DFT results

## Ti4SnSb in I4mm, #107
r²SCAN+DMFT at 600 K with a fixed double counting results
smaller of the magnetic-ion shares of the valence and conduction band edge states in DMFT, taken as 0 when no gap exists or a wide band sets it: 0.00 %

## Tl2LaBr5 in Pnma, #62
DD-r²SCANH with spin-orbit coupling results
difference between the lowest direct and fundamental band gaps (E_dir − E_g) in DD-r2SCANH: 0.00 eV

## ordered InSb0.5As0.5 in P-4m2, #115
r²SCAN+rVV10 results
theoretical energy gap: 0.0 eV
experiment: InSb0.5As0.5 (alloy, zinc blende, F-43m): band gap 0.11 eV (film, 5 K, magneto-infrared transmission)

## Cs2Hg3I8 in Cm, #8
r²SCAN results
mean atomic volume: 48 Å^3/atom
experiment: volume 45.23 Å³/atom (294 K, diffraction)

## Ca6ZrSe8 in Fm-3m, #225
r²SCAN+rVV10 results
ρ: 3.98 g cm⁻³
energy relative to competing phases: 12 meV atom⁻¹
atomization energy per atom: 4.90 eV/atom

## ordered InSb0.25As0.75 in P-43m, #215, (210) slab
r²SCAN+rVV10 results
E_surf: 0.8 J/m^2

## Na3BeAlSi2O8 in P21212
diffusion Monte Carlo on cohesion (with LDA's fixed nodes, against r²SCAN) results
DMC correction to the cohesive energy: 0.01 eV/atom

## AgGa2Te3I in Cm, #8, (20-1) slab
r²SCAN results
remark: may be polar
E_surf: 0.3 J/m^2

## Mn4Al11 in P-1, #2, non-spin-polarized
r²SCAN results
ρ: 4.19 g cm⁻³
atomization energy per atom: 3.66 eV/atom
density of states at the Fermi level: 0.427 per eV per atom

## UMg3Ni8 in R3m, #160, non-spin-polarized
r²SCAN results
mean atomic volume: 13 Å^3/atom

## La2Zn2Cl in R-3m, #166
r²SCAN results
remark: the magnetic order is undecided
net spin moment: 0.1 Bohr magnetons per atom

## LiCo4As12 in Im-3, #204
r²SCAN results
remark: the magnetic order is undecided
net spin moment: 0.0 Bohr magnetons per atom

## VCo in Pm-3m, #221
r²SCAN results
G-modulus: 74 GPa
Young's modulus (Y): 197 GPa

## PbMgGa2N4 in I-42m, #121
r²SCANh results
net spin moment: 0.0 Bohr magnetons per atom

## InTeS in P21/c, #14, (010) slab
r²SCAN+rVV10 results
E_surf: 0.4 J/m^2

## Hf2CoIn in C2/m, #12, (20-1) slab, non-spin-polarized
r²SCAN results
electron work function: 3.8 eV

## Ba2Ti5O9 in P4/mmm, #123
r²SCAN results
remark: the magnetic order is undecided
net spin moment: 0.0 Bohr magnetons per atom

## CsBrF6 in R-3, #148
r²SCAN results
mean atomic volume: 18 Å^3/atom
experiment: volume 17.48 Å³/atom (diffraction)

## Zr5Al3N in P63/mcm, #193
LDA results
heat of formation: -0.8 eV/atom

## LiGaSi in F-43m, #216
r²SCAN results
ρ: 3.52 g cm⁻³
energy relative to competing phases: 46 meV atom⁻¹
atomization energy per atom: 3.24 eV/atom

## Zr4CuGe in I422
r²SCAN results
first-step H2 uptake by mass: 0.52 %

## YIrAl in Pnma, #62
r²SCAN results
G-modulus: 40.5 GPa
Young's modulus (Y): 110 GPa

## fluorite-type PtAl2 in Fm-3m, #225
r²SCAN results
ΔE (rutile): 398 meV atom⁻¹

## Lu2FeAl3 in R-3m, #166
r²SCAN+DMFT at 600 K with a fixed double counting results
smaller of the magnetic-ion shares of the valence and conduction band edge states in DMFT, taken as 0 when no gap exists or a wide band sets it: 0.00 %